Simulation summary

GGA-PBE gives orthorhombic TiNbGe4(110) surface (space group F222, orthorhombic) (slab thickness = 6.6 Å) an electron work function of 4.34 eV.
GGA-PBE gives rhombohedral Li3Al2(0001) surface (space group R-3m, rhombohedral) (slab thickness = 18.8 Å) an electron work function of 4.23 eV.
GGA-PBEsol gives the (110) face of molybdenum (Mo) (slab thickness = 6.6 Å) an electron work function of 4.79 eV. Experimentally, it has a work function of 4.95 eV ((110) face).
DFT-LDA gives cubic LiSc2Pt(110) surface (space group Fm-3m, cubic) (slab thickness = 9.2 Å) an electron work function of 3.89 eV.
GGA-PBE gives A15 tungsten(111) surface (slab thickness = 8.4 Å) an electron work function of 4.42 eV. As measured, W (phase not stated) has a work function of 4.6 eV (single crystal, (111) face, surface structurally changed by prolonged high-temperature outgassing; relative to W foil taken as 4.55 eV).
RPBE predicts that cubic LaAu(110) surface (space group Pm-3m, cubic) (slab thickness = 21.0 Å) has an electron work function of 2.63 eV.
GGA-PBEsol gives the (11-20) surface of AlCu (space group P-6m2) (9.7 Å film) an electron work function of 4.13 eV.
GGA-PBEsol gives the (100) surface of MgPb (space group Pmma) (8.0 Å film) an electron work function of 3.78 eV.
WC gives a (010) surface slab of PtNiGeSi (about 12 Å thick, with ruthenium in place of the outermost platinum) an electron work function of 4.47 eV.
GGA-PBE gives dhcp aluminum(10-10) surface (slab thickness = 7.4 Å) an electron work function of 4.11 eV. In the lab, Al (phase not stated) shows a work function of 4.28 eV (polycrystal or average over low-index faces).
r²SCAN gives tetragonal Sr2SnBiP2(110) surface (space group P4mm, tetragonal) (slab thickness = 9.4 Å) an electron work function of 3.65 eV.
DFT-LDA predicts that a (100) film of TaW (about 10 Å thick, with Nb for the outermost Ta) has an electron work function of 4.17 eV.
GGA-PBE gives the (100) surface of MnP-type NiSi (space group Pnma) (5.1 Å film) an electron work function of 4.71 eV. Measurements on NiSi (Pnma) find a work function of 4.82 eV.
PBE+D3(BJ) gives a 2D form of rhombohedral InSbTe3 (space group R3m, rhombohedral) (thickness of 3 layers) (remark: doubtful) an electron work function of 5.15 eV.
r²SCAN predicts that hexagonal HfTaN2(11-20) surface (space group P-6m2, hexagonal) (slab thickness = 9.0 Å) has an electron work function of 4.25 eV.
r²SCAN predicts that tetragonal LaAgSb2(100) surface (space group P4/nmm, tetragonal) (slab thickness = 8.8 Å) (remark: doubtful) has an electron work function of 3.81 eV.
GGA-PBEsol predicts that a (0001) film of Ag (about 10 Å thick, with Al for the outermost Ag) has an electron work function of 4.18 eV.
r²SCAN gives tetragonal AuTlSe2(100) surface (space group I-4m2, tetragonal) (slab thickness = 3.7 Å) (remark: doubtful: the cells may differ in a second way, such as a distortion that only some of them made, so their differences needn't come from the stated change) an electron work function of 5.60 eV.
DFT-LDA predicts that MoPt2-type VPt2(010) surface (space group Immm, orthorhombic) (slab thickness = 9.6 Å) has an electron work function of 5.13 eV.
DFT-LDA predicts that the (110) surface of MnCrGa2 (space group Fm-3m) (6.2 Å film) has an electron work function of 4.94 eV.
optB86b-vdW predicts that a (001) surface slab of indium (In) (about 7 Å thick, with tin in place of the outermost indium) (remark: doubtful) has an electron work function of 3.97 eV.
GGA-PBE predicts that cubic Li3Au(110) surface (space group Fm-3m, cubic) (slab thickness = 11.0 Å) has an electron work function of 3.26 eV.
DFT-LDA predicts that monoclinic AuCu2Sn3(110) surface (space group C2/m, monoclinic) (slab thickness = 8.2 Å) has an electron work function of 4.53 eV.
GGA-PBEsol gives D019 Zr3Al(0001) surface (slab thickness = 5.0 Å) an electron work function of 4.05 eV.
revPBE gives a sheet of MoSe2 an electron work function of 4.91 eV.
GGA-PBEsol predicts that monoclinic ordered Ga0.2Al0.8(001) surface (space group C2/m, monoclinic) (slab thickness = 18.2 Å) has an electron work function of 4.23 eV.
DFT-LDA predicts that the (001) surface of NbPS (space group Immm) (5.9 Å film) has an electron work function of 5.24 eV.
optB88-vdW predicts that a sheet of SbNbSe4 (space group P2/m) (1 layer) has an electron work function of 5.47 eV.
GGA-PBEsol gives the (100) surface of TaMo (space group Cmmm) (11.2 Å film) an electron work function of 3.99 eV.
r²SCAN gives orthorhombic WPt(001) surface (space group Pmma, orthorhombic) (slab thickness = 10.0 Å) an electron work function of 5.20 eV.
GGA-PBEsol predicts that orthorhombic Ti2PtPdSi2(100) surface (space group Pmn21, orthorhombic) (slab thickness = 7.6 Å) has an electron work function of 4.33 eV.
GGA-PBE gives monoclinic ordered Ga0.25Al0.75(010) surface (space group C2/m, monoclinic) (slab thickness = 14.6 Å) an electron work function of 4.12 eV.